MEAM (force field) predicts that alpha-Ti (P63/mmc) (+0.5% uniaxial strain along [11-20]) has an atomic volume of 17.6 A^3/atom. In the lab, unstrained Ti (P63/mmc) shows a volume of 17.66 Å³/atom (diffraction).
TM predicts that tetragonal Sr2Ir2AlSi (P4mm, tetragonal) (-4.5% equibiaxial strain in (001)) has an atomic volume of 22.8 A^3/atom.
r2SCAN predicts that NbPdSi (P63/mmc) has an atomic volume of 15.2 A^3/atom.
MS0 predicts that TiVGe (P4/nmm) has an atomic volume of 14.8 A^3/atom.